DFT-r2SCAN run on W2Ir9Pt in P4/mmm finished: mean Bader charge (W) = 1.38 e, mean Bader charge (Ir) = -0.28 e, mean Bader charge (Pt) = -0.21 e
DFT-r2SCAN run on Ti6Sb2S in P-62m finished: resistivity times mean free path along worst axis = 32.5 ×10⁻¹⁶ Ω m², spin polarisation of current = -16 %
DFT-HSE06 run on YPtSb in Pnma finished: computed band gap with spin-orbit coupling = 0.00 eV [measured: YPtSb (F-43m): band gap 0.16 eV (high-temperature resistivity)]
DFT-r2SCAN run on ScRh2Si in Cmcm finished: field gradient Vzz (Si) = 3.01 ×10²¹ V/m², field gradient's asymmetry (Si) = 0.41